HSE06 gives ScHfNO₂ in I2₁2₁2₁ (biaxially strained by +2% in the (001) plane) a mean electron mass of 0.64 m_e.
PBEsol gives Nb₃VAs₄Te₄ in C2 (external pressure of 2 GPa) a net moment of 0.00 μB/atom.
MACE-MPA-0 (machine-learned potential) predicts that MgAu₄As₂ in P4₂/mnm has a volume of 20.8 Å³/atom.
PBEsol gives ordered LiSn₀.₅Ge₀.₅S₂ in Cm (biaxially strained by -1% in the (100) plane) a volume of 20.4 Å³/atom.
PBEsol predicts that Co3Ge in P63/mmc has a density of states within about 0.2 eV of the Fermi level of 1.553 states/eV per atom, a spin polarisation near the Fermi level of -65.31 % and a largest spin moment on one atom of 1.028 μB.
HSE06 gives LaFeO₃ (lanthanum iron oxide) in Imma (biaxially strained by -0.8% in the (001) plane) a volume of 12.1 Å³/atom. In the lab, unstrained LaFeO3 (Pnma) shows a volume of 12.11 Å³/atom (diffraction).
r2SCAN predicts that NaGaBi in C2/m (shear strain of +3.6% between the [100] and [010] directions) (remark: doubtful: the cell may not be fully relaxed) has a shear stress of 0.202 GPa.
PBEsol gives Be8CoIrAl2 in P-4m2 (+0.5% uniaxial strain along [100]) (remark: doubtful) a mean electron mass of 0.38 m_e.